Mg$_5$ZnO$_6$ (space group C2/m), biaxially strained by -1.5% in the (010) plane by DFT-PBE → electron effective mass 0.33 mₑ
AlCu (space group R$\bar{3}$m), biaxially strained by -0.5% in the (10$\bar{1}$0) plane by DFT-PBE (remark: doubtful) → ⟨v$_F$⟩ 7.741 10⁵ m/s
2H-Si by DFT-r2SCAN → volume 20.1 Å³ per atom [experiment: Si (Fd-3m): volume 20.02 Å³/atom (298 K, diffraction)]
AgCrSe$_2$ (space group R3m), biaxially strained by +1% in the (0001) plane by PBE+U → magnetization M 0.75 μB/atom [experiment: unstrained AgCrSe2 (hexagonal delafossite-type, polar R3m): saturation moment per atom 0.7 μB (single crystal, in a saturating field, pulsed-field magnetization)]
YScAl4N6 (space group Cm), +1.5% biaxial strain in the (001) plane, other dimensions held by DFT-r2SCAN → mean nearest-neighbour distance 2.052 angstrom, shortest Sc nearest-neighbour distance 2.158 angstrom, longest Sc–neighbour distance in the first coordination sphere 2.240 angstrom
SnGe (space group P6$_3$mc) by GFN1-xTB (tight binding) → C44 19.33 GPa, polycrystalline Poisson's ratio ν (Hill average) 0.339, Vickers hardness predicted by an empirical model 3.527 GPa, polycrystalline longitudinal sound velocity 4.128 km s⁻¹, transverse wave speed c$_T$ in a polycrystalline solid 2.039 km s⁻¹, elastic-constant Debye temperature T$_D$ 223.7 K
Cs$_2$TeCl$_3$Br$_3$ (space group R3m) by DFT-PBEsol → harmonic mean of the directional hole effective masses 1.704 mₑ, shear modulus (VRH average) 6.38 GPa, VRH-averaged elastic modulus E 16.10 GPa, C11 20.46 GPa, C12 6.98 GPa
AuIn2Sb2 (space group P-1), +1.5% biaxial strain in the (001) plane by DFT (LDA) → density of states within about 0.2 eV of the Fermi energy 0.403 states/eV per atom
WMoS2Se2, sheet, +2.25% biaxial strain in its plane by DFT (LDA) → electron affinity (EA) 4.46 eV
Cd5S3Se2 (space group R3m) by DFT (LDA) → volume 25.6 Å³ per atom
Rb2TaNbO6 (space group Pmm2), at 20 GPa by DFT-r2SCAN → electron effective mass 0.40 mₑ
3R-WS2 (space group R3m) by rVV10 → volume 18.6 Å³ per atom [experiment: volume 17.74 Å³/atom (diffraction)]
Ni$_7$AuIn$_4$ (space group P$\bar{6}$m2), under 4 GPa by DFT-PBEsol → density of states within about 0.4 eV of the Fermi energy 0.656 states/eV per atom
rhombohedral KIO$_3$, R3m symmetry prior to optimization by SevenNet-0 (machine-learned potential) → volume 18.8 Å³ per atom [experiment: KIO3 (P1): volume 17.76 Å³/atom (diffraction)]
γ-CuI (space group F$\bar{4}$3m) by DFT-r2SCAN → volume 27.3 Å³ per atom [experiment: volume 27.74 Å³/atom (diffraction)]
IrCo$_2$Cu$_2$Al$_{10}$ (space group P4mm), biaxially strained by +1% in the (001) plane by DFT-PBEsol (remark: doubtful) → strain perpendicular to the (001) plane -0.561 %
Ga$_5$P$_2$As$_2$Sb (space group R3m) by GFN1-xTB (tight binding) → volume 24.3 Å³ per atom
PBr$_3$ (space group P6$_3$), under biaxial strain of +1% in the (0001) plane, other dimensions fixed by PBE0 → theoretical band gap E$_g$ 4.81 eV
RbLuAsI (space group R3m) by MACE-MPA-0 (machine-learned potential) (remark: without LO-TO splitting) → top zone-centre optical mode 159 cm^-1
In$_2$Ga$_3$N$_5$ (space group R3m) by HSE06+D4 → theoretical smallest direct gap 1.249 eV [experiment: In2Ga3N5 (alloy, P63mc): band gap 2.05 eV (film, optical transmission)]
T′-phase Pr$_2$CuO$_4$, under 2.5 GPa by DFT-PBE → magnetization M 0.50 μB/atom
CdZn$_2$S$_2$Se (space group P3m1), with the lattice vectors of MgZn$_2$S$_2$Se by DFT-PBE → theoretical band gap E$_g$ 1.48 eV
In$_2$BN$_3$ (space group P3m1) by PET-OMat-S (machine-learned potential) → frequency of the lowest Γ-point optical mode (negative values denote imaginary frequencies) -250.0 cm^-1
PdSeO$_4$ (space group C2/c) by revPBE → volume 16.9 Å³ per atom
Li$_2$Ag (space group P6/mmm), with the lattice vectors of Li$_2$Pt by DFT-PBEsol → frequency of the lowest Γ-point optical mode (negative values denote imaginary frequencies) -87.47 cm^-1
C, sheet, biaxially strained in plane by +1.2% by LCBOP (force field) → strain energy E$_s$ 9.075 meV per atom, mean in-plane 2D stress (positive = tensile) 4.463 N/m
CaVCl5 (space group C2/c) by DFT-PBE (remark: doubtful: it includes the strain energy of another functional's geometry) → heat of formation -1.67 eV per atom
GaAlAs$_2$ (space group P3m1), biaxially strained by +0.75% in the (0001) plane by DFT-PBEsol → theoretical smallest direct gap 0.732 eV
Ti3Nb2Cr3N8 (space group Pm) by SevenNet-0 (machine-learned potential) → frequency of the lowest Γ-point optical mode (negative values denote imaginary frequencies) 38.09 cm^-1
WTe$_2$, sheet, uniaxial strain of +1.5% parallel to the shortest primitive vector by DFT-PBEsol → electron effective mass 0.30 mₑ
orthorhombic tridymite (SiO$_2$) (space group C222$_1$), +2% [010] uniaxial strain, lateral dimensions fixed by DFT-PBE → theoretical smallest direct gap 5.482 eV [experiment: unstrained SiO2 (P42/mnm): optical gap 8.75 eV (single crystal, 290 K, optical absorption threshold)]
β-Zn2V2O7 (space group C2/m), -1.2% uniaxial strain along [100] by DFT-PBEsol → volume 12.0 Å³ per atom [experiment: unstrained Zn2V2O7 (C2/m): volume 12.71 Å³/atom (diffraction)]